La3Co3Sb in P63/m
functional: SevenNet-0 (machine-learned potential)
G_Hill: 14.65 GPa
E_VRH: 40.03 GPa
elastic constant C11: 58.52 GPa
elastic constant C12: 42.27 GPa
elastic constant C13: 38.25 GPa
elastic constant C33: 103.2 GPa

Ba3Nb2O9Sr in P-3m1, Cr-for-Nb substitution, 1 in 4
functional: GW (G₀W₀@r2SCAN)
theoretical largest energy gap near the Fermi level: 1.653 eV
theoretical gap between the highest occupied and lowest unoccupied levels: 1.653 eV

cubic NSc
functional: r²SCAN
atomic volume: 11.5 Å^3/atom
measured: volume = 11.39 Å³/atom (diffraction)

Se10Sn2Ti2Zr, nanosheet
functional: HSE06
ionization energy: 6.06 eV

(001) C3FeLa3 surface in Cmcm, 13.6 Å film
functional: HSE03
D(E) averaged from about 0.2 eV below to about 0.2 eV above EF: 0.327 states/eV per atom
spin polarization around the Fermi energy: 9.40 %
largest atomic spin magnetic moment: 1.821 μ_B

(110) Cs3H6Ir surface in Fm-3m, 12.7 Å film
functional: HISS+SOC
theoretical minimum direct band gap: 2.641 eV

As2Ga4InSb3 in I-4m2
functional: HSE06
theoretical E_gap: 0.45 eV

LuIr3B2 in P6/mmm
functional: r²SCAN
unit cell dimension a: 5.422 Å
unit-cell parameter c: 3.102 Å

Ca3Ni2Sn4 in C2/m
functional: HSE06
theoretical E_gap: 0.00 eV

(110) GeLaNi2Sb surface in P4/nmm, 6.4 Å film
functional: PBEsol
D(E) averaged from about 0.2 eV below to about 0.2 eV above EF: 0.867 states/eV per atom

(11-20) C4HfSiZr2 surface in P3m1, 3.4 Å film
functional: vdW-DF2
ionization energy: 4.25 eV

Cd2HgSeTe2 in Cm
functional: PBEsol
G_Hill: 14.21 GPa
E_VRH: 38.52 GPa
ν_VRH: 0.356
longitudinal acoustic velocity (polycrystalline average): 3.116 km/s
polycrystalline transverse sound velocity: 1.475 km/s
Debye temperature from elastic wave velocities: 155.3 K

CoGeMn2 in P4/mmm, In-for-Ge substitution, 1 in 8
functional: r²SCAN
D(E) averaged from about 0.4 eV below to about 0.4 eV above EF: 0.609 states/eV per atom
spin polarization around the Fermi energy: -34.87 %
net spin magnetization integrated over the cell: 57.86 μ_B
largest atomic spin magnetic moment: 3.007 μ_B

triclinic MgMoO6Sr2, Se-for-O substitution (site 1 of 3), 1 in 18
functional: HSE06
theoretical largest energy gap near the Fermi level: 2.518 eV
theoretical gap between the highest occupied and lowest unoccupied levels: 2.518 eV
measured: undoped MgMoO6Sr2 (P-1): optical gap = 2.7 eV (at room temperature, from the onset of optical absorption)

CdS4Sn5Te2 in C2/m
functional: r²SCAN
density: 5.678 g/cm3
mean NN distance: 2.855 Å
unit cell dimension a: 7.261 Å
lattice parameter b: 12.71 Å
unit-cell parameter c: 7.270 Å
conventional unit-cell parameter β: 108.3 deg

(001) scheelite-type EuMoO4 surface, 8.6 Å film
functional: PBEsol
total magnetic moment per atom: 1.17 μ_B/atom

Ge4MoRu in P2_1/m
functional: PET-OMAD-S (machine-learned potential)
atomic volume: 15.3 Å^3/atom

delta-Al3Ni2
functional: r2SCAN+rVV10
D(E) averaged from about 0.4 eV below to about 0.4 eV above EF: 0.256 states/eV per atom

(11-20) CaIn2LaPt4 surface in P-6m2, 11.5 Å film
functional: HSE06
work function: 3.67 eV

alpha-MoNiO4, Pd-for-Ni substitution (site 2 of 2), 1 in 4
functional: HISS
theoretical largest energy gap near the Fermi level: 3.394 eV
theoretical gap between the highest occupied and lowest unoccupied levels: 3.394 eV
net spin magnetization integrated over the cell: 8 μ_B
largest atomic spin magnetic moment: 1.770 μ_B
measured: undoped MoNiO4 (C2/m): band gap = 2.0 eV

BrCsO3 in R3m
functional: HSE06
atomic volume: 21.3 Å^3/atom

Cu2O5Ru in C2/m, neutral Cu-on-Ru antisite defect, 32-atom cell
functional: r²SCAN
mean outward relaxation of the nearest neighbours around the defect: 0.041 Å
maximum host-atom displacement: 0.560 Å

Na3B20 in Cmmm, neutral B vacancy (site 4 of 6), 46-atom cell, B-rich
functional: r²SCAN
formation energy E_f: 3.50 eV

D0c AlPt3
functional: PBEsol
D(E) averaged from about 0.4 eV below to about 0.4 eV above EF: 0.517 states/eV per atom

CoAs2O6 in P-31m, (11-20) surface, 9.6 Å film
functional: PBEsol
remark: not the ground state
ionization energy: 6.18 eV

AlFe5Ti4 in P4/mmm
functional: HSE06
D(E) averaged from about 0.4 eV below to about 0.4 eV above EF: 0.214 states/eV per atom

(001) AuCu8Ni2 surface in C2/m, 5.5 Å film
functional: r²SCAN
D(E) averaged from about 0.2 eV below to about 0.2 eV above EF: 0.488 states/eV per atom

BiI2O2Y in P4mm, neutral Bi self-interstitial, 24-atom cell, from the pure elements
functional: HSE06+D3(BJ)
remark: doubtful: it includes the strain energy of another functional's geometry
formation energy E_f: 4.22 eV

Mg3Sr4 in Cmmm, Cd-for-Mg substitution, 1 in 12
functional: HISS
D(E) averaged from about 0.4 eV below to about 0.4 eV above EF: 0.864 states/eV per atom

O6Pt2RhZn in Cmmm, Pd-for-Pt substitution, 1 in 6
functional: PBEsol+DMFT
largest local d moment surviving at long times in the paramagnet: 0.300 μ_B
max. instantaneous d moment: 1.276 μ_B

(001) CdGe2O6Zn surface in C2/c, 5.3 Å film
functional: HSE06
theoretical E_gap: 2.58 eV

(11-20) Ga3N2P surface in P3m1, 5.1 Å film
functional: HSE06
ionization energy: 5.67 eV